Simulation summary

When Be2RuPt (P4/mmm) is calculated with r2SCAN+rVV10, the calculated energy gap is 0.0 eV.
When Co2 Fe2 Ni1 (I4mm, no. 107) is calculated with DFT-PBEsol, the lattice parameter a is 2.808 Å, the unit cell dimension c is 13.73 Å, the density is 8.845 g/cm3, the average distance from each atom to its closest neighbor is 2.399 Å, the smallest first-neighbour distance of iron is 2.403 Å and the first-shell Fe bond distance (max.) is 2.808 Å.
When N1 Nb2 Si1 (P4/mmm, no. 123) is calculated with DFT-r2SCAN, the lattice parameter a is 3.381 Å, the unit cell dimension c is 4.860 Å, the density is 6.814 g/cm3, the average distance from each atom to its closest neighbor is 2.390 Å, the smallest first-neighbour distance of silicon is 2.390 Å and the first-shell Si bond distance (max.) is 2.430 Å.
When O2 Sn1 Zn1 (P4mm, no. 99) is calculated with DFT (LDA), the average volume per atom is 15 Å^3/atom.
We ran DFT-PBEsol on BGaAlP3 (Imm2) and found that its density is 3.241 g/cm3, its average distance from each atom to its closest neighbor is 2.194 Å, its lattice parameter a is 3.584 Å, its b-axis lattice constant is 3.602 Å, its unit cell dimension c is 15.91 Å and its average distance from the B site to its 4 nearest neighbors is 2.086 Å.
We ran GFN1-xTB (tight binding) on GeSi9 (I-4) and found that its bulk modulus is 82 GPa.
When Al4 As1 P1 Sb2 (Cm, no. 8) is calculated with DFT-PBEsol (remark: doubtful), the harmonic average of the effective mass of holes over crystal directions is 0.222 m_e.
When As2 Cl2 Ge1 Si1 (C2, no. 5) (ε_biax = +1.5% in the (001) plane) is calculated with PBE+D3(BJ), the strain energy is 0.723 meV/atom and the mean biaxial stress (tension positive) is 0.283 GPa.
We ran DFT-PBEsol on Cr3Si-type Nb3Pt (ε_biax = +1% in the (001) plane) and found that its mean density of states in a window of roughly ±0.2 eV centred on E_F is 1.230 states/eV per atom, its strain energy is 4.657 meV/atom and its mean biaxial stress (tension positive) is 4.441 GPa.
We ran DFT-PBEsol on SnSi2C3 (P3m1) and found that its enthalpy of formation is 0.4 eV per atom.
We ran SevenNet-l3i5 (machine-learned potential) on HfTi2V2N5 (R3m) (+0.8% biaxial strain in the (0001) plane) and found that its average volume per atom is 10 Å^3/atom.
When α-PbF2 (Pnma) (+3.6% biaxial strain in the (001) plane) is calculated with PBE0@PBE, the calculated smallest direct gap is 6.565 eV. Experimentally, unstrained PbF2 (Fm-3m) has a band gap of 5.84 eV (298 K, reflectance).